## Sr-åkermanite (Sr2MgSi2O7), on the r2SCAN structure
DD-r²SCANH with spin-orbit coupling results
calculated E_g^dir: 8.76 eV

## HoN (space group No. 225)
HSE results
remark: 4f levels left out
calculated E_g^dir: 1.35 eV
experimental value: HoN (Fm-3m): smallest direct gap 1.48 eV (film, optical spectroscopy)

## hemimorphite (Zn4Si2O7(OH)2·H2O)
B3LYP results
calculated E_g^dir: 5.59 eV

## PbCl2-type SnCl2
r²SCAN0 results
calculated E_g^dir: 5.00 eV
experimental value: band gap 3.9 eV

## Sm2Mn3Sb4S12 (space group No. 12)
GGA-PBE results
remark: 4f levels left out
calculated E_g^dir: 1.00 eV
experimental value: optical gap 1.5 eV

## Tl2BiP2S7 (space group No. 15), on the r2SCAN+rVV10 structure
B3LYP results
remark: it relaxed far from the starting structure
calculated E_g^dir: 3.31 eV

## SrBi2O6 (space group No. 162)
GGA-PBE results
calculated E_g^dir: 1.44 eV

## LuMnO3 (space group P63cm)
HSE06+D3 results
calculated E_g^dir: 2.72 eV
experimental value: LuMnO3 (P63cm): smallest direct gap 1.5 eV (film, direct Tauc plot)